Y$_2$AlSi$_2$ [C2/m, no. 12], under +1.5% of biaxial strain in the (001) plane | DFT-PBEsol | length of lattice vector a: 7.066 angstrom | lattice constant b: 8.576 angstrom | length of lattice vector c: 4.109 angstrom
PtNi$_3$Si$_4$ [Pm, no. 6], neutral Si$_{Ni}$ (site 2 of 3), 32-atom cell | DFT-PBEsol | average outward movement of the atoms coordinating the defect site: 0.055 angstrom | maximum host-atom displacement Δr$_{max}$: 0.156 angstrom
Bi$_3$SbS$_2$TeSe$_3$ [Cm, no. 8] | r²SCAN+D3(BJ) | electron effective mass m*: 0.24 m0
GaAlAs$_2$ [C2, no. 5], (100) slab, 14.2 Å film | PBE0@PBE | VBM depth below vacuum: 5.87 eV
rutile tin dioxide [P4$_2$/mnm, no. 136] | HSEsol | computed smallest direct gap: 2.328 eV; vs experimental value: band gap 3.6 eV (300 K, optical)
Sr$_6$SnGeO$_2$ [P4/mmm, no. 123] | SevenNet-0 (machine-learned potential) | atomic volume: 27.1 Å³/atom
Hf$_3$ZrS$_4$Se$_4$ [Pm, no. 6], two-dimensional crystal, 1 layer | PBE+D3(BJ) | electron effective mass m*: 0.35 m0
Li$_2$PdAl [F$\bar{4}$3m, no. 216], Hg$_{Al}$, 1 in 8 | vdW-DF-cx | DOS within ~0.4 eV of E$_F$: 0.377 states/eV per atom
rhombohedral LAO [R$\bar{3}$c, no. 167] | DFT-r2SCAN (remark: doubtful: it includes the strain energy of another functional's geometry) | ΔE$_f$: -3.69 eV/atom; vs experimental value: formation enthalpy -1801.6 kJ/mol (perovskite, 298 K)
MnNiCo$_2$Pd$_{12}$ [I4/mmm, no. 139] | SevenNet-l3i5 (machine-learned potential) | K$_0$: 158 GPa
LaPt$_2$GeSi [P4/nmm, no. 129], (100) slab, 4.4 Å film | PW91 | DOS within ~0.2 eV of E$_F$: 0.745 states/eV per atom
KCaCO$_3$F [P$\bar{6}$m2, no. 187], (11$\bar{2}$0) slab, 12.9 Å film | DFT-r2SCAN (remark: doubtful: it includes the strain energy of another functional's geometry) | surface energy per unit area: 0.54 J m⁻²
Cd$_2$Sn$_2$AsP$_3$ [C2, no. 5] | DFT-PBEsol | atomic volume: 25.8 Å³/atom
TaNbCN [R3m] | DFT (LDA) | DOS within ~0.4 eV of E$_F$: 0.310 states/eV per atom
TiFe [R-3m] | DFT-PBE | computed E$_g$: 0.00 eV; vs experimental value: TiFe (CsCl type, Pm-3m): band gap 0 eV (a metal, no gap)
Sr2CuO2I2 [I4/mmm], sheet, 1 layer | PBE+D3 | work function φ: 5.86 eV